Calculated properties

crystal; space group; system; functional; remark; result; experiment
hexagonal GaSnSb; P6₃/mmc, no. 194; (101̄0) facet; r2SCAN+rVV10; -; surface energy 0.74 J/m²; -
As2TeS2; P-1; -; r2SCAN+rVV10; -; volume 26.6 Å³ per atom; -
orthorhombic MoFeSi; Pnma, no. 62; -; PBEsol; -; bulk modulus 266 GPa; -
tetragonal BaCdInBi₂; I4̄m2, no. 119; (112) facet; r2SCAN+rVV10; -; work function 3.65 eV; -
monoclinic ZnScNb₂N₅; Cm, no. 8; -; r2SCAN; -; "largest atomic moment 0.09 μB; magnetisation 0.01 T; size of the spin polarisation at Fermi level 1 %"; -
orthorhombic CoTa₂O₇; Pnma, no. 62; -; r2SCAN+U+rVV10; -; net magnetic moment 0.00 μB per atom; -
orthorhombic platinum silicide; Pnma, no. 62; -; r2SCAN; -; formation energy -0.69 eV per atom; formation enthalpy = -120 kJ/mol (298.15 K)
trigonal Y₄B₃; P3̄m1, no. 164; -; r2SCAN; -; volume 19.2 Å³ per atom; -
cubic Co₇Si; Im3̄m, no. 229; double counting: fixed, bands: pbesol, kelvin: 600; PBEsol+DMFT at 600 K with a fixed double counting, paramagnetic; -; "paramagnet's gap by DMFT 0.0 eV; mass enhancement by DMFT 3.08; electronic heat capacity coefficient γ by DMFT, per formula unit 282.0 mJ/(mol K²); paramagnet's largest lasting local moment along one axis by DMFT 1.32 μB; largest instantaneous local moment along one axis by DMFT 1.77 μB"; -
trigonal NiIn₄C₂; P3̄, no. 147; -; r2SCAN; -; "density 6.64 g/cm³; energy above competing phases 35 meV/atom; states at Fermi level 0.30 per eV per atom"; -
orthorhombic CuTi₂MoO₆; Pmma, no. 51; -; r2SCAN+U; -; volume 11.9 Å³ per atom; -
cubic aluminum arsenide; -; -; r2SCAN; -; "density 3.70 g/cm³; cohesive energy 3.86 eV/atom"; density = 3.7 g/cm³ (zincblende, 298 K), cohesive energy = 3.78 eV per atom
MgSc2O4; Cmc21; -; r2SCAN; -; bulk modulus 176 GPa; -
orthorhombic Y₅Si₂; Pnma, no. 62; -; r2SCAN; the magnetic order is undecided; net magnetic moment 0.23 μB per atom; -
monoclinic Hf₂Sn₄Nb₂O₁₃; C2, no. 5; -; HSE06; -; calculated band gap 2.42 eV; -
monoclinic NaCa₆Ni₃O₁₂; C2, no. 5; -; r2SCANh; -; calculated band gap 1.82 eV; -
SnBi; P-3m1; -; r2SCAN+rVV10; -; formation energy 0.06 eV per atom; -
orthorhombic BaVF₄; Cmc2₁, no. 36; -; r2SCAN+U; -; "largest atomic moment 2.24 μB; magnetisation 0.00 T; lead of parallel spins over the best other order -8 meV per magnetic atom"; -
hexagonal VSn; P6/mmm, no. 191; -; r2SCAN; -; formation energy -0.12 eV per atom; -
cubic TiMo₄S₈; F4̄3m, no. 216; -; r2SCAN; -; calculated band gap 0.56 eV; -
Mn5Ge; Cmmm; -; r2SCAN; -; bulk modulus 72 GPa; -
cubic Cu₆HfO₈; Fm3̄m, no. 225; -; r2SCAN+U, by a search for non-collinear orders; -; net moment with spins free to turn 0.00 μB per formula unit; -
orthorhombic K₂CuFe₂(SH)S₃; Aem2, no. 39; -; a test of r2SCAN's magnetic order (no splitting calculated); -; mean altermagnetic splitting in HSE06 0.000 eV; -
B20 MnSi; P213; (100) surface; r2SCAN; -; surface energy 1.86 J/m²; -